Crystal	Symmetry	Case	experiment	Theory	Remark	Result
Zr4AuIn3	P4/mmm	-	-	HSE06	-	density of electronic states g(E) within roughly 0.2 eV on either side of the Fermi level 0.502 states/eV per atom; G_Hill 55.40 GPa; Young's modulus (Voigt–Reuss–Hill average) 142.1 GPa; stiffness matrix element C11 165.2 GPa; stiffness matrix element C12 80.21 GPa; stiffness matrix element C13 80.84 GPa
β1-AlCu3	-	-	-	PBEsol	-	density of electronic states g(E) within roughly 0.2 eV on either side of the Fermi level 0.265 states/eV per atom; average electron speed at the Fermi level 11.82 10⁵ m/s
Ni7Zn3	C2/m	-	-	BEEF-vdW	-	density of electronic states g(E) within roughly 0.2 eV on either side of the Fermi level 0.939 states/eV per atom; spin polarisation near the Fermi level -43.93 %; highest spin magnetic moment among all atomic sites 0.346 Bohr magnetons
1T-tantalum(IV) sulfide	P-3m1	-	-	rSCAN	-	density of electronic states g(E) within roughly 0.2 eV on either side of the Fermi level 0.541 states/eV per atom; average electron speed at the Fermi level 4.946 10⁵ m/s
CuNi2Zr3	Cmmm	-	-	r²SCAN	-	density of electronic states g(E) within roughly 0.2 eV on either side of the Fermi level 1.038 states/eV per atom
Ba2Zr2N5	P4/mmm	-	-	PBEsol	-	density of electronic states g(E) within roughly 0.2 eV on either side of the Fermi level 0.665 states/eV per atom; G_Hill 38.87 GPa; Young's modulus (Voigt–Reuss–Hill average) 104.4 GPa; stiffness matrix element C11 182.0 GPa; stiffness matrix element C12 96.94 GPa; stiffness matrix element C13 77.77 GPa
tetragonal perovskite monostrontium ruthenate	I4/mcm	pressurized to 4.5 GPa	SrRuO3 (Pnma) at ambient pressure: ordered moment 1.4 μB (for Ru, neutron powder diffraction)	PBEsol	-	density of electronic states g(E) within roughly 0.2 eV on either side of the Fermi level 0.553 states/eV per atom; spin polarisation near the Fermi level -18.52 %; highest spin magnetic moment among all atomic sites 0.811 Bohr magnetons
IrMnNiTa	Pmmm	-	-	r²SCAN	-	density of electronic states g(E) within roughly 0.2 eV on either side of the Fermi level 0.500 states/eV per atom; average electron speed at the Fermi level 4.134 10⁵ m/s; spin polarisation near the Fermi level -74.68 %; highest spin magnetic moment among all atomic sites 3.170 Bohr magnetons
Ir7Sn	Fm-3m	under uniaxial strain of +2.4% in the [110] direction, other dimensions fixed	-	PBEsol	-	density of electronic states g(E) within roughly 0.2 eV on either side of the Fermi level 0.841 states/eV per atom; strain energy per atom 14.46 meV/atom; σ_uniaxial (tensile > 0) 12.71 GPa
CrAl3	I4/mmm	+2% uniaxial strain along [001]	-	r²SCAN	not the ground state	density of electronic states g(E) within roughly 0.2 eV on either side of the Fermi level 0.311 states/eV per atom; spin polarisation near the Fermi level -14.04 %; highest spin magnetic moment among all atomic sites 2.854 Bohr magnetons
CaIn2Sb	P4/mmm	at 3 GPa	-	mBEEF	-	density of electronic states g(E) within roughly 0.2 eV on either side of the Fermi level 0.434 states/eV per atom
As	R-3m	-	-	HSE06+D3(BJ)	-	density of electronic states g(E) within roughly 0.2 eV on either side of the Fermi level 0.114 states/eV per atom
Br6Rb2Ta	Fm-3m	with the lattice vectors of K2TaBr6	-	LDA	-	density of electronic states g(E) within roughly 0.2 eV on either side of the Fermi level 0.924 states/eV per atom
K2TaAlO6	Fm-3m	-4.5% uniaxial strain along [001]	-	r2SCAN+SOC	-	density of electronic states g(E) within roughly 0.2 eV on either side of the Fermi level 0.595 states/eV per atom; strain energy per atom 23.47 meV/atom; σ_uniaxial (tensile > 0) -15.13 GPa
CdPd7	Fm-3m	(110)-plane biaxial strain: +2.4%, cell clamped out of plane	-	r²SCAN	-	density of electronic states g(E) within roughly 0.2 eV on either side of the Fermi level 1.419 states/eV per atom; strain energy per atom 19.18 meV/atom; mean in-plane stress (negative in compression) 7.753 GPa
PoSe3	Im-3m	-	-	HSE06	-	density of electronic states g(E) within roughly 0.2 eV on either side of the Fermi level 0.554 states/eV per atom; average electron speed at the Fermi level 13.00 10⁵ m/s